We ran PBE on a (010)-oriented film of ScIn$_2$AlN$_4$ (film thickness ~8 Å, plane indexed on the ordered lattice, P replacing the outermost N atoms) and found that its ionization energy is 5.62 eV. We ran HSE06 on a 2D slab of rhombohedral BiSbSTe$_2$ in R3m (2-layer slab) and found that its computed band-gap energy is 0.59 eV. We ran PBEsol on tetragonal lead(II) tungstate and found that its static dielectric constant κ is 21.9. In the lab, PbWO4 (I41/a) shows a static permittivity of 21.4 (ceramic, microwave frequency). We ran PBEsol on 4H-Ag in P63/mmc and found that its volume is 16.6 A^3/atom. Experimentally, Ag (P63/mmc) has a volume of 18.04 Å³/atom (diffraction). When the (10-11) facet of corundum-type indium sesquioxide (film thickness 6.9 Å) is calculated with PBE, the mean nearest-neighbour distance is 2.128 Å, the slab thickness d between the centres of the outermost atoms is 4.761 Å and the shortest interatomic distance is 2.080 Å. We ran r2SCAN on trigonal C$_2$Si in P3m1 and found that its cell length a is 2.930 Å, its unit-cell parameter c is 7.176 Å, its mass per unit volume is 3.244 g cm⁻³, its mean nearest-neighbour distance is 1.720 Å and its shortest interatomic distance is 1.540 Å. When the (100) surface of PbSiGe2 in Pmn21 (8.4 Å film) is calculated with PBEsol, the surface energy per unit area is 0.78 J/m². When monoclinic InAlO$_3$ in C2/m is calculated with PBE, the shortest interatomic distance is 1.769 Å. We ran PBE on the (001) facet of orthorhombic Ta$_2$NbGe$_6$ in C222 (film thickness 20.4 Å) and found that its DOS within ~0.2 eV of E$_F$ is 0.565 states/eV per atom. When the (11-20) facet of WC-type niobium mononitride (film thickness 4.4 Å) is calculated with PBE, the mean nearest-neighbour distance is 2.115 Å, the slab thickness d between the centres of the outermost atoms is 2.779 Å and the shortest interatomic distance is 2.068 Å. When the (10-10) facet of rhombohedral PtAu in R-3m (film thickness 4.9 Å) is calculated with r2SCAN, the DOS within ~0.2 eV of E$_F$ is 0.891 states/eV per atom. We ran PBE+D3(BJ) on Te on the I site (Te$_{I}$) in tetragonal CdHgBr$_2$I$_2$ in P-4m2 (1/8 substitution) and found that its cell length a is 4.307 Å, its unit-cell parameter c is 11.77 Å, its doped-site bond distance d$_{avg}$, averaged over the 2 nearest neighbours is 2.775 Å and its per-atom volume change ΔV/V$_0$ is -0.678 %. We ran PBE on a (0001)-oriented film of zirconium (ca. 13 Å thick, outermost zirconium exchanged for titanium) and found that its DOS within ~0.2 eV of E$_F$ is 1.321 states/eV per atom, its spin polarization near the Fermi level is 5.42 % and its maximum spin magnetic moment on a single atom is 0.591 μ_B. We ran LDA on a 2D slab of tetragonal Fe$_2$AsI in P4mm (1 layer thick) (remark: doubtful: it includes the strain energy of another functional's geometry) and found that its formation enthalpy is 0.15 eV per atom. We ran LDA on the (11-20) facet of rhombohedral CoRu in R-3m (film thickness 5.2 Å) and found that its magnetic moment per atom is 0.65 μB per atom. We ran PBE+D3(BJ) on tetragonal ordered In$_{0.8}$Al$_{0.2}$P in I-4 and found that its directionally averaged hole effective mass (harmonic mean) is 0.167 m_e. When the (11-20) facet of rhombohedral Cd$_2$Zn$_3$S$_4$Se in R3m (film thickness 7.9 Å) is calculated with PBEsol, the ionization energy is 5.95 eV. We ran rev-vdW-DF2 on a 2D slab of graphite (carbon) in P6$_3$/mmc (2-layer slab) and found that its energy of cleavage is 0.39 J/m². When trigonal ordered CdS$_{0.75}$Se$_{0.25}$ in P3m1 is calculated with HSE06@PBE, the computed lowest direct bandgap is 1.552 eV. When the (11-20) facet of rhombohedral ordered Hf$_{0.5}$Ti$_{0.5}$Si in R-3m (film thickness 7.6 Å) is calculated with r2SCAN (remark: doubtful: it includes the strain energy of another functional's geometry), the surface energy per unit area is 1.88 J/m². When the (311) facet of fcc magnesium metal (film thickness 5.4 Å) is calculated with r2SCAN, the E$_{vac}$ − E$_F$ is 3.76 eV. In the lab, Mg (P63/mmc) shows a work function of 3.7 eV (approximate value). We ran PW91 on the (110) surface of TaWMo2 in Fm-3m (6.8 Å film) and found that its E$_{vac}$ − E$_F$ is 4.91 eV. We ran PBEsol on orthorhombic PdNiSi$_2$ in Pmn2$_1$ and found that its volume is 13.3 A^3/atom. We ran PBEsol on the (100) surface of BVS4 in I-4 (5.1 Å film) and found that its surface energy per unit area is -0.03 J/m². We ran PBEsol on a neutral Bi vacancy in Bi2O2S in P-3m1 (30-atom cell) and found that its avg. 1NN radial relaxation around the defect (+ outward, − inward) is 0.319 Å and its maximum atomic displacement in the host lattice is 0.410 Å. When a neutral Y interstitial (Y$_{i}$) in monoclinic lanthanum yttriate in P2/m (30-atom simulation cell) is calculated with PBE0 (remark: doubtful: the moment doesn't fit the electron count, so bands are partly filled on this k-mesh), the computed width of the largest electronic gap close to E$_F$ is 4.000 eV, the computed highest occupied to lowest unoccupied eigenvalue gap is 0.000 eV, the total magnetization of the cell is 1.5 μ_B and the maximum spin magnetic moment on a single atom is 0.755 μ_B. We ran PBEsol on rhombohedral ordered Ta$_{0.5}$Nb$_{0.5}$C in R-3m and found that its cell length a is 3.142 Å and its unit-cell parameter c is 15.41 Å. When monoclinic ordered Si$_{0.5}$Ge$_{0.5}$ in Pm is calculated with PBE, the computed width of the largest electronic gap close to E$_F$ is 0.361 eV and the computed highest occupied to lowest unoccupied eigenvalue gap is 0.361 eV. When Si0.5Ge0.5 (alloy, amorphous) is measured, the optical gap is 1.45 eV (film, hydrogenated a-Si,Ge:H, about 50 at.% Ge, glow discharge, Tauc plot). When 9R-zinc(II) sulfide is calculated with PET-MAD-S 1.6 (machine-learned potential), the volume is 19.6 A^3/atom. Experimentally, ZnS (4-layer polytype, P63mc) has a volume of 19.81 Å³/atom (diffraction). When monoclinic GaAl$_3$As$_2$SbP in Pm is calculated with PBEsol, the cell length a is 7.025 Å, the cell parameter along the b axis is 4.057 Å and the unit-cell parameter c is 7.032 Å. We ran PET-MAD-S 1.6 (machine-learned potential) on a neutral Ta vacancy (next to 2 Mo, 4 Ta and 2 W) in Ta3WMo2 in Amm2 (36-atom cell, from the pure elements) and found that its E$_f$ is 3.43 eV. When Ta2PdS6 in C2/m is calculated with PBE, the DOS within ~0.2 eV of E$_F$ is 0.134 states/eV per atom.